Computed values

Within EAM (force field), Ni3Pt3Pd2 in Pmmm, orthorhombic is found to have a V/N of 13.3 A^3/atom.
Al2TaNbO8 in C222 (at 3 GPa) was studied in HSE06@PBE, where its calculated lowest direct band-gap energy E_dir equals 3.839 eV.
Within MACE-MPA-0 (machine-learned potential), Pd6PtCo7 in P4/mmm, tetragonal (at 4 GPa) is found to have a V/N of 13.2 A^3/atom.
Within r2SCAN+rVV10, NbTiO4 in Cmmm, orthorhombic is found to have an electronic DOS in a window of about ±0.2 eV centered on the Fermi energy of 0.583 states/eV per atom.
Co6FeMn in P4/mmm, tetragonal was studied in DFT-PBE, where its magnetic moment per atom equals 1.74 Bohr magnetons per atom.
A sheet of HgGeTe2 was studied in r2SCAN+rVV10 (remark: doubtful), where its work function equals 5.15 eV.
Within PBE0, Mo4Se4TeS3 in Cm (+3% uniaxial strain along [100]) is found to have a calculated lowest direct band-gap energy E_dir of 2.268 eV.
Within HSEsol, GaInP2 in P-4m2, tetragonal (on the lattice of InGaAs2) is found to have a calculated lowest direct band-gap energy E_dir of 0.999 eV. In the lab, unstrained GaInP2 (alloy, F-43m) shows a band gap of 1.9 eV (295 K).